Simulation summary

DFT-HSE06 predicts that Zn4SSeTe2 (space group Cm) (under uniaxial strain of +3% in the [010] direction, other dimensions fixed) has a theoretical minimum direct band gap of 1.245 eV, an elastic strain energy of 6.452 meV atom⁻¹ and a uniaxial normal stress (compression negative) of 2.657 GPa.
PBE0 predicts that Sr2HfS4 (space group I4/mmm) (in the unit cell of Ba2HfS4) has a theoretical minimum direct band gap of 2.481 eV.
DFT-HSE06 gives RhGaS (space group Pmn21) (uniaxial strain ε = -2% along [010]) a theoretical minimum direct band gap of 1.167 eV, an elastic strain energy of 3.918 meV atom⁻¹ and a uniaxial normal stress (compression negative) of -3.838 GPa.
GW (G0W0@r²SCAN) gives Cs2AgI (space group P4/mmm) a theoretical minimum direct band gap of 3.027 eV.
r²SCAN0 gives CsGeSbI6 (space group P312) a theoretical minimum direct band gap of 3.938 eV.
DFT-r2SCAN gives chalcopyrite zinc germanium phosphide (space group I-42d) ((110) biaxial strain, ε = -0.5%) a theoretical minimum direct band gap of 1.565 eV. When unstrained ZnGeP2 (chalcopyrite, I-42d) is measured, the smallest direct gap is 2.37 eV (300 K, A transition, pseudodirect material).
r²SCAN-L predicts that Al4NSb3 (space group I-42m) (+1.5% uniaxial strain along [110]) has a theoretical minimum direct band gap of 0.544 eV.
HISS+SOC predicts that HfO2 (hafnium oxide) (space group Pmn21) (sheared by +1.12% between the [100] and [010] axes) has a theoretical minimum direct band gap of 6.523 eV. Experimentally, unstrained HfO2 (monoclinic, P21/c) has a smallest direct gap of 5.61 eV (powder, 300 K, diffuse reflectance).
DFT (LDA) gives LiRbTe (space group F-43m) a theoretical minimum direct band gap of 2.202 eV.
DFT-r2SCAN predicts that ordered In0.5Al0.5N (space group Pmc21) ((010) biaxial strain, ε = -1.6%) has a theoretical minimum direct band gap of 1.847 eV. When In0.5Al0.5N (alloy, wurtzite, P63mc) is measured, the optical gap is 2.56 eV (film, sputtered on sapphire, degenerate n-type 10^20-10^21 cm-3, Burstein-Moss shifted).
DFT-HSE06 gives RbAu3S2 (space group P-3m1) a theoretical minimum direct band gap of 3.254 eV.
DD-RSH-CAM predicts that CaMg2H6 (space group P4/mmm) (biaxially strained by +2.4% in the (110) plane, cell otherwise fixed) has a theoretical minimum direct band gap of 4.641 eV.